Calculated properties

CdP2 (Pna21)
functional: HSE06
computed min. direct gap: 2.41 eV
computed band gap with SOC: 2.11 eV
D_calc: 4.11 g/cm³
formation energy ΔEcp relative to the most competing phases: -58 meV/atom
observed: density = 4.19 g/cm³ (α, single crystal, directly measured density); CdP2 (P43212): band gap = 2.06 eV (single crystal, 300 K); CdP2 (phase not stated): band gap = 1.93 eV (approximate)

B1 K3 P2 (C2/c, monoclinic)
functional: HSE06
computed min. direct gap: 2.60 eV

ordered AgIn0.5Ga0.5Te2 (I-4, tetragonal), (110) facet
functional: r2SCAN+rVV10
surface formation energy: 0.39 J m⁻²

defect chalcopyrite CdIn2Te4, carriers: holes
functional: HSE06
smallest principal hole effective mass (HSE06): 0.49 mₑ
largest eigenvalue of the HSE06 hole effective mass tensor: 0.62 mₑ
assured HSE06 hole DOS effective mass: 0.46 mₑ
HSE06 hole complexity factor: 0.8
assured valence-band Fermi surface complexity factor Nv*K* from HSE06: 0.8
smallest HSE06 direct gap between the top two valence bands near the band edge: 0.06 eV

Na1 O8 Pd6 Pu1 (Pm-3, cubic)
functional: r²SCAN
D_calc: 8.83 g/cm³
formation energy ΔEcp relative to the most competing phases: 25 meV/atom
cohesive energy: 4.47 eV atom⁻¹
density of states at the Fermi level: 0.32 per eV per atom

LaGaTe2 (P21/m)
functional: r2SCANh
formation energy: -1.30 eV atom⁻¹

ordered MgSe0.8S0.2 (I-4m2, tetragonal)
functional: HSEsol
magnetic moment: 0.00 Bohr magnetons per atom

As2 Ge3 Te6 (R-3m, rhombohedral)
functional: HSE06
computed band gap Eg: 0.41 eV